Simulation summary

Within DFT (r2SCAN), Ti$_{2}$PbBaO$_{6}$ (Pmm2, #25) is found to have a computed E$_{g}$^dir of 2.590 eV.

Within revTPSS, Sn4Ge3Si3 (R3m) is found to have a near-Fermi-level density of states (DOS, window half-width ≈ 0.2 eV) of 0.121 states/eV per atom.

Within MACE-MPA-0 (machine-learned potential), Cd$_{4}$S$_{3}$Te (P3m1, #156) is found to have a cell volume per atom of 29 Å³ per atom.

Within hybrid DFT (HSE06), TiZrMn$_{2}$O$_{6}$ (R3, #146) (remark: not the ground state) is found to have a magnetic moment per atom of 1.0 μ_B/atom.

AuSb$_{4}$ (C2/c, #15) was studied in PET-OMAD-S (machine-learned potential), where its min. optical phonon freq. at Γ (imag. as negative) equals 24.90 cm^-1.

PdPtSi$_{2}$ (P2$_{1}$/m, #11) ((010) biaxial strain, ε = -2%) was studied in PET-OMat-S (machine-learned potential), where its min. optical phonon freq. at Γ (imag. as negative) equals 41.12 cm^-1.

TaNbLi$_{2}$O$_{6}$ (R-3, #148) (R-3 configuration, 0% heteroatomic pairs) was studied in DFT-PBE, where its ΔH$_{f}$ equals -2.6 eV/atom.

Within r2SCAN0, Ti$_{3}$ZrSr$_{4}$O$_{12}$ (Pmmm, #47) is found to have a computed E$_{g}$^dir of 4.662 eV.

In experiments on CdSe (α, P63mc), the formation enthalpy is -136.6 kJ/mol (298.15 K, emf). Within DFT (LDA), CdSe (P3$_{2}$21, #154) is found to have a ΔH$_{f}$ of -0.5 eV/atom.

Within hybrid DFT (HSE06), RuPdSi$_{2}$ (P2$_{1}$/m, #11) is found to have a computed energy gap of 0.0 eV.

Ba$_{3}$BPO$_{3}$ (P6$_{3}$/mmc, #194) was studied in hybrid DFT (HSE06), where its computed energy gap equals 2.2 eV.

Pb$_{2}$FeSbO$_{6}$ (P4/mmm, #123) (pressurized to 4 GPa) was studied in optB88-vdW, where its magnetic moment per atom equals 0.4 μ_B/atom.

Within Tersoff (force field), GeSi$_{3}$ (P-4m2, #115) (+3% biaxial (100) strain at constant perpendicular cell length) is found to have a strain energy E$_{s}$ of 24.32 meV atom⁻¹ and an average in-plane stress (tensile positive) of 5.890 GPa.

Within GFN1-xTB (tight binding), 14H-SiC (P3m1, #156) (+1.6% biaxial (0001) strain at constant perpendicular cell length) is found to have a strain energy E$_{s}$ of 9.119 meV atom⁻¹ and an average in-plane stress (tensile positive) of 7.818 GPa.

Pb$_{8}$S$_{2}$Se$_{3}$Te$_{3}$ (Pmm2, #25) (uniaxial strain ε = +2% along [001]) was studied in GFN1-xTB (tight binding), where its strain energy E$_{s}$ equals 1.689 meV atom⁻¹ and its uniaxial normal stress (compression negative) equals 0.765 GPa.

A sheet of MoVS4 (-1% uniaxial strain in its plane, at right angles to a shortest lattice vector) was studied in MACE-MPA-0 (machine-learned potential), where its strain energy E$_{s}$ equals 1.016 meV atom⁻¹ and its in-plane uniaxial stress (+ tensile, − compressive) equals -1.120 N/m.

Within PBE+U, SnPd$_{2}$Eu$_{2}$ (P4/mbm, #127) is found to have an a-axis lattice constant of 7.637 Å and a c of 4.298 Å.

When unstrained CdO (Fm-3m) is measured, the volume is 12.94 Å³/atom (diffraction). Within DFT (LDA), zinc-blende CdO ((110) biaxial strain, ε = -1%) is found to have a cell volume per atom of 16 Å³ per atom.

In2Al3As4Sb (R3m) was studied in PBEsol+D3 (remark: doubtful: it includes the strain energy of another functional's geometry), where its ΔH$_{f}$ equals -0.3 eV/atom.

Within revPBE, GaAlO$_{3}$ (R32, #155) is found to have a cell volume per atom of 10 Å³ per atom.

Ge$_{3}$Sn (P3m1, #156) was studied in DFT-PBEsol, where its near-Fermi-level density of states (DOS, window half-width ≈ 0.2 eV) equals 0.104 states/eV per atom.

HfP$_{2}$S$_{6}$ (Fdd2, #43) ((001) biaxial strain, ε = +1%) was studied in DFT (r2SCAN), where its computed energy gap equals 2.7 eV.

Within DFT-PBE, CdCoLa$_{4}$ (F-43m, #216) is found to have an a-axis lattice constant of 14.12 Å.

Within DFT-PBE, AlGa (R-3m, #166) is found to have a near-Fermi-level density of states (DOS, window half-width ≈ 0.2 eV) of 0.414 states/eV per atom and an average Fermi velocity of 13.83 10⁵ m/s.

BePdF6 (R-3) was studied in GW (G0W0@PBE), where its computed energy gap equals 3.7 eV.

Within DFT-PBEsol, AlPbZn (P4mm, #99) is found to have a ρ of 7.514 g/cm^3, an average nearest-neighbour interatomic distance of 2.767 Å, an a-axis lattice constant of 3.147 Å, a c of 6.686 Å and an average Pb-site bond length (9 nearest neighbors) of 3.131 Å.

Within PET-MAD-S 1.6 (machine-learned potential), Al$_{2}$GaInSb$_{4}$ (P1, #1) (P1 configuration, 58% heteroatomic pairs) is found to have a cell volume per atom of 31 Å³ per atom.

NbW4MoC6 (P-6m2) (-3% biaxial strain in the (0001) plane) was studied in DFT-PBEsol, where its cell volume per atom equals 10 Å³ per atom.

Within PBE+U, tavorite FeSO$_{4}$F (C2/c, #15) is found to have a cell volume per atom of 12 Å³ per atom.

In experiments on unstrained Al2O3 (α, R-3c), the band gap is 8.8 eV (direct). Al$_{2}$O$_{3}$ (R-3, #148) (uniaxial ε_[0001] = +2%, ε$_{⊥}$ = 0) was studied in hybrid DFT (HSE06), where its computed energy gap equals 7.6 eV.

Zn2SnGeO6 (R3) (+0.75% biaxial strain in the (0001) plane) was studied in DFT-PBE, where its cell volume per atom equals 11 Å³ per atom.

Cd$_{6}$S$_{3}$Se$_{2}$Te (Cm, #8) was studied in PET-OMat-S (machine-learned potential), where its cell volume per atom equals 29 Å³ per atom.